| Compound | Symmetry | Theory | Average volume per atom [Å³/atom] | lab value |
|---|---|---|---|---|
| FeAlSi2 | #64 | r²SCAN | 13 | - |
| CaAuBi | P63mc | r²SCAN | 26 | CaAuBi (F-43m): volume = 26.80 Å³/atom (diffraction) |
| Cr3MoO6 | R3 | r2SCAN+U+rVV10 | 10 | - |
| Mn2CoGa | #225 | r²SCAN | 13 | - |
| Th2AlC2 | #139 | r²SCAN | 19 | - |
| MnIn4 | #229 | r²SCAN | 24 | - |
| TiPt2 | #71 | r²SCAN | 15 | - |
| Ba3RuO6 | #14 | r²SCAN | 17 | - |
| LN-type zinc tin trioxide | - | r²SCAN | 11 | - |
| CaFe2O4-type BaGd2O4 | - | r²SCAN | 16 | - |
| Sr3Ni7N4 | Immm | r²SCAN | 16 | - |
| RbNiH3 | P63/mmc | r²SCAN | 14 | - |
| BaRh5As3 | #63 | r²SCAN | 18 | - |
| Ca4CuIn12 | Im-3m | r²SCAN | 25 | - |
| CaTi2SnO6 | #38 | r²SCAN | 13 | - |
| ThTe2Br2 | #12 | r2SCAN+rVV10 | 35 | - |